First-principles data

| compound | space group | case | measured | functional | remark | highest optical phonon frequency at Γ [cm⁻¹] |
|---|---|---|---|---|---|---|
| tetragonal WIr₂Ni intermetallic | P4/mmm, no. 123 | - | - | PBEsol | without LO-TO splitting | 201 |
| tetragonal ordered Ga₀.₄Al₀.₆N | I4/mmm, no. 139 | +2.4% shear deformation between [110] and [001] | - | r2SCAN | without LO-TO splitting | 800 |
| trigonal AsIn₃Sb₂ | P3m1, no. 156 | lattice fixed to that of In₃PSb₂ | - | PET-MAD-S 1.6 (machine-learned potential) | without LO-TO splitting | 214 |
| rhombohedral titanium tantalum niobium carbide TiTa₂Nb₃C₃ | R3, no. 146 | - | - | PBEsol | without LO-TO splitting | 675 |
| chalcopyrite zinc germanium diarsenide | - | - | highest zone-centre phonon 276 cm⁻¹ (room-temperature micro-Raman) | PET-OMAD-S (machine-learned potential) | without LO-TO splitting | 266 |
| cubic MnCo₃ intermetallic | Pm3̄m, no. 221 | - | - | PBEsol | without LO-TO splitting | 286 |
| cubic barium zirconium titanium oxide Ba₂ZrTiO₆ | Fm3̄m, no. 225 | -1.5% axial strain in the [111] direction | - | r2SCAN | without LO-TO splitting | 789 |
| hexagonal PtSn intermetallic | P6₃/mmc, no. 194 | lattice fixed to that of TiSn | - | PBEsol | without LO-TO splitting | 147 |
| tetragonal W₂Ga intermetallic | I4/mcm, no. 140 | - | - | r2SCAN | without LO-TO splitting | 339 |
| tetragonal gold tin antimonide Au₄SnSb | P4mm, no. 99 | - | - | PBEsol | without LO-TO splitting | 132 |
| rhombohedral calcium palladium silicide Ca₂Pd₃Si | R3̄m, no. 166 | - | - | r2SCAN | without LO-TO splitting | 271 |
| tetragonal BeCdGe₂P₄ | I4̄, no. 82 | - | - | r2SCAN | without LO-TO splitting | 520 |
| rhombohedral BrFTl₂ | R3̄m, no. 166 | - | - | SG4 | without LO-TO splitting | 144 |
| trigonal zinc niobium fluoride ZnNbF₆ | P312, no. 149 | +2.4% biaxial strain in (0001), no Poisson relaxation | - | PET-OMAD-S (machine-learned potential) | without LO-TO splitting | 583 |
| monoclinic CdCu₂SeSnTe₃ | Cm, no. 8 | - | - | PBEsol | without LO-TO splitting | 201 |
| tetragonal niobium(IV) sulfide | P4₂/mnm, no. 136 | P = 2.5 GPa | NbS2 (3-layer polytype, R3m) at ambient pressure: highest zone-centre phonon 450 cm⁻¹ (Raman spectroscopy) | SevenNet-0 (machine-learned potential) | without LO-TO splitting | 417 |
| tetragonal Zr₄NiRu intermetallic | I422, no. 97 | - | - | HSE06 | without LO-TO splitting | 206 |
| CoPSe | P213 | - | - | PET-OMat-S (machine-learned potential) | without LO-TO splitting | 407 |
| rhombohedral SrAu₂Ga intermetallic | R3̄m, no. 166 | - | - | HSE06 | without LO-TO splitting | 165 |
| tetragonal magnesium gallium sulfide | P4̄2m, no. 111 | - | - | PET-OMat-S (machine-learned potential) | without LO-TO splitting | 340 |
| L12 Pd₃Ti | Pm3̄m, no. 221 | -3% axial strain in the [111] direction | - | HSE06 | without LO-TO splitting | 237 |
| tetragonal magnesium boronitride | P4/mmm, no. 123 | - | - | PET-OMAD-S (machine-learned potential) | without LO-TO splitting | 1739 |
| cubic HfMnCuRh intermetallic | F4̄3m, no. 216 | - | - | PBEsol | without LO-TO splitting | 193 |
| cubic AsIrTe | P2₁3, no. 198 | - | - | PET-OMAD-S (machine-learned potential) | without LO-TO splitting | 240 |